Crystal	Space group	Theory	Result	experiment
indium phosphide	-	r²SCAN+rVV10	GH 34.25 GPa; aggregate Young's modulus Y (VRH) 88.26 GPa; elastic modulus C11 98.58 GPa; elastic modulus C12 54.93 GPa; elastic modulus C44 46.34 GPa	shear modulus 34.3 GPa (isotropic average of measured elastic constants), Young's modulus 86 GPa, C11 102.2 GPa (zinc blende, 300 K), C12 56.1 GPa, C44 46 GPa (single crystal, 298 K)
MnBiS₂Cl	C2/m, monoclinic	SevenNet-0 (machine-learned potential)	GH 16.36 GPa; aggregate Young's modulus Y (VRH) 42.44 GPa; polycrystalline Poisson's ratio ν (Hill average) 0.297; longitudinal wave velocity of the polycrystalline aggregate 3.274 km/s; polycrystalline transverse sound velocity 1.760 km/s; Debye temperature ΘD from the average sound velocity 206.2 K	-